Computed values

* TiPt2Pd in P4mm: DFT (PBEsol) (remark: doubtful: it includes the strain energy of another functional's geometry) E_form -0.5 eV/atom
* TaNbW2S8 in P1: GFN1-xTB (tight binding) (remark: doubtful: the average over energy may be far from the value at the Fermi level itself, and can even change the other way) electronic density of states near the Fermi level (within about 0.4 eV) 0.596 states/eV per atom
* Sc3BPb in Pm-3m, No. 221: BLYP electronic density of states near the Fermi level (within about 0.2 eV) 0.274 states/eV per atom
* Sc4InAlN6 in C2/m, +1% uniaxial strain along [001]: r2SCAN meta-GGA (remark: without LO-TO splitting) highest optical phonon frequency at Γ 689 1/cm
* Ge2InSbTe5 in P3m1, No. 156, +1.6% [1-100] uniaxial strain: r2SCAN+rVV10 average transverse strain -0.562 %
* Hf2CN in P4/mmm, No. 123, +3% biaxial strain parallel to (100), zero out-of-plane strain: DFT (PBE) mean NN distance 2.331 Å, d_min(C–first shell) 2.331 Å, distance from C to its farthest first-shell neighbor 2.363 Å
* WSTe in P-3m1: SevenNet-0+D3(BJ) (machine-learned potential) (remark: without LO-TO splitting) highest optical phonon frequency at Γ 352 1/cm
* ordered MgTe0.25Se0.75 in P-43m, No. 215: DFT (PBEsol) D_calc 3.443 g/cm^3, mean NN distance 2.608 Å, a-axis length 6.062 Å, mean bond length between the Mg site and its 4 nearest neighbours 2.626 Å
* anatase TiO2, (001)-plane biaxial strain: +2%: r2SCAN meta-GGA (remark: without LO-TO splitting) highest optical phonon frequency at Γ 585 1/cm; vs measured: unstrained TiO2 (anatase, I41/amd): highest zone-centre phonon 639 cm⁻¹ (powder, Raman)
* AuAlAsI in R3m, No. 160, (0001)-plane biaxial strain: -0.8%: DFT (PBE) strain energy per atom 0.963 meV/atom, avg. in-plane stress (+ = tension) -0.672 GPa
* PdSn in Pnma, +2% biaxial strain in the (100) plane: r2SCAN meta-GGA electronic density of states near the Fermi level (within about 0.2 eV) 0.266 states/eV per atom, avg. in-plane stress (+ = tension) 1.611 GPa
* YGaAlN3 in Cm, No. 8, sheared by +4.5% between the [001] and [100] axes: PET-OMat-S (machine-learned potential) strain energy per atom 7.090 meV/atom, shear stress σ_s 3.857 GPa
* K2Li2AsBr in R3m, No. 160: HSEsol calculated E_g^dir 0.864 eV
* alpha-B6O, -1.5% [0001] uniaxial strain: r2SCAN meta-GGA (remark: doubtful) hole effective mass (harmonic mean over directions) 0.495 m_0
* Ru2Ir5Co5 in P3m1, No. 156, (0001)-plane biaxial strain: -2.25%: DFT (PBEsol) a-axis length 2.597 Å, unit cell dimension c 25.11 Å, D_calc 16.50 g/cm^3, mean NN distance 2.524 Å, d_min(Ir–first shell) 2.556 Å, distance from Ir to its farthest first-shell neighbor 2.731 Å
* ordered Cd0.25Zn0.75O in Amm2, No. 38: r2SCAN meta-GGA effective mass of electrons 0.15 m_0
* ordered Ga0.5Al0.5Sb0.75As0.25 in Cm, No. 8: HSE06@PBE calculated E_g^dir 0.788 eV
* ordered Nb0.25Ta0.75 in Cmmm, No. 65: r2SCAN meta-GGA electronic density of states near the Fermi level (within about 0.2 eV) 1.371 states/eV per atom, mean Fermi speed 4.614 10⁵ m/s
* ordered GaTe0.25Se0.25S0.5 in P3m1, No. 156: PBE+D3(BJ) bulk modulus B 32 GPa
* MnSnH3 in Cmcm, No. 63: PBE+D3(BJ) D_calc 6.549 g/cm^3, mean NN distance 1.748 Å, a-axis length 2.997 Å, b-axis length 13.60 Å, unit cell dimension c 4.397 Å, mean bond length between the Mn site and its 4 nearest neighbours 1.617 Å
* La3YO6 in P3m1, No. 156, uniaxial strain ∥ [1-100]: -3%, transverse dimensions constant: HSE06@PBE calculated E_g^dir 5.938 eV
* La2CdSiO6 in P4/mmm, on the lattice of La2CoSiO6: DFT (PBEsol) (remark: doubtful) electronic density of states near the Fermi level (within about 0.2 eV) 0.105 states/eV per atom
* W3MoTe8 in Pm, -1% uniaxial strain along [100]: PBE+D3(BJ) calculated band-gap energy 0.0 eV
* RuPd2NiGe2 in P-4m2, No. 115: r2SCAN meta-GGA calculated band-gap energy 0.0 eV
* GeTe, sheet: WC EA 4.5 eV
* AlB2As3 in P-3m1, No. 164: PBE+D3(BJ) volume per atom 16 Å3/atom
* Ru2Ni in Cmme, No. 67, cell parameters taken from Fe2Ni: optB86b-vdW electronic density of states near the Fermi level (within about 0.2 eV) 1.651 states/eV per atom
* CdSnS2 in P-6m2: r2SCAN+rVV10 effective mass of electrons 0.25 m_0
* MnOBr, sheet: DFT (PBEsol) E_vac − E_F 5.6 eV
* In3AlP4 in R3m: DFT (PBEsol) E_form -0.3 eV/atom
* ReCrO4 in Immm, +1.5% uniaxial strain along [001]: MACE-MPA-0 (machine-learned potential) volume per atom 11 Å3/atom; vs measured: unstrained ReCrO4 (C2/m): volume 10.23 Å³/atom (diffraction)
* Na3SbAs2Cl2 in Fmm2, No. 42: r2SCAN+D3(BJ) electronic density of states near the Fermi level (within about 0.2 eV) 0.324 states/eV per atom